{"formula": "FeVO4", "sg": "Cmcm", "case": "+1.5% shear strain between [001] and [010]", "xc": "RPBE", "remark": "not the ground state", "largest spin moment on one atom [μB]": 3.985, "experiment": "unstrained FeVO4 (P-1): ordered moment 4.51 μB (for Fe, the largest of three sites, along the ellipse's major axis, at 2 K, by neutron diffraction)"}
{"formula": "Ti4NbN5", "sg": "Immm", "xc": "SevenNet-0 (machine-learned potential)", "volume [Å³/atom]": 10}
{"formula": "rutile NbO2", "case": "external pressure of 3 GPa", "xc": "GGA-PBEsol", "density of states within about 0.2 eV of the Fermi level [states/eV per atom]": 0.488}
{"formula": "MoFe2Al", "sg": "Fm-3m", "xc": "revPBE", "remark": "not the ground state", "elastic constant C12 [GPa]": 195.0, "elastic constant C44 [GPa]": 115.9, "largest spin moment on one atom [μB]": 0.493, "Poisson's ratio (Hill average)": 0.357}